Computed values

When rutile MgF2 in P42/mnm is calculated with HSE06, the calculated bandgap is 9.35 eV. As measured, MgF2 (P42/mnm) has a band gap of 12.4 eV (reflectance). We ran HSE06@PBE on YLuSi₂O₇ in C2, no. 5 (+1.6% axial strain along [001] at fixed cross-section) and found that its calculated bandgap is 6.61 eV. When Zn₇S₅Se₂ in I4̄m2, no. 119 is calculated with GGA-PBEsol, the calculated bandgap is 1.71 eV. We ran GFN1-xTB (tight binding) on GaB₅N₃P₃ in P6̄m2, no. 187 (under 1.5 GPa) (remark: doubtful: it relaxed to a cell whose proportions differ from the given one's by over 8%) and found that its calculated bandgap is 0.00 eV. When Co₃NiGeSi₃ in R3, no. 146 is calculated with revTPSS, the calculated bandgap is 0.00 eV. We ran GGA-PBEsol on Ga₂GeSiO₇ in Cm, no. 8 and found that its calculated bandgap is 2.77 eV. When KCrAs2S7 in C2 is calculated with GGA-PBEsol, the calculated bandgap is 0.46 eV. When Y₂Sc₃N₅ in R3̄m, no. 166 (under uniaxial strain of -2% in the [0001] direction) is calculated with GGA-PBE, the calculated bandgap is 0.00 eV.